Compound & Space group & expt. & Theory & ΔHf [eV/atom] \\
\hline
ZrRuBi & F-43m & - & r2SCAN+rVV10 & -0.35 \\
Nb3CS2 & R-3m, no. 166 & - & DFT (r2SCAN) & -0.98 \\
CsAu2PS4 & C2 & - & r2SCAN+rVV10 & -0.54 \\
beta-zinc oxalate & - & formation enthalpy = -984.7 kJ/mol, or -1.458 eV/atom (powder) & r2SCAN+rVV10 & -1.37 \\
rhombohedral potassium hexafluoroarsenate & R-3, no. 148 & - & DFT (r2SCAN) & -2.60 \\
IrRbGe & P4/nmm, no. 129 & - & vdW-DF3-opt2 & -0.26 \\
ZnGa2P4 & C2/c & - & DFT (r2SCAN) & -0.42 \\
PdHgCs2I6 & I4/mmm, no. 139 & - & r2SCAN+rVV10 & -0.92 \\